r2SCAN+D4 predicts that silicon(IV) oxide (P6322, No. 182) has a volume of 15.7 Å³ per atom. Experiment gives SiO2 (P3221) a volume of 13.03 Å³/atom (diffraction).
mBEEF predicts that Zr4RuNi (P4/mmm, No. 123) (remark: doubtful: it includes the strain energy of another functional's geometry) has a formation energy of -0.37 eV per atom.
HSE06+D3(BJ) gives C8H12S4 (P-1, No. 2) a calculated band gap of 2.71 eV.
DFT-PBEsol predicts that La2Zr2O7 (Fd-3m) (+2.4% biaxial strain in the (111) plane, other dimensions held) has a mean electron effective mass of 0.97 electron masses.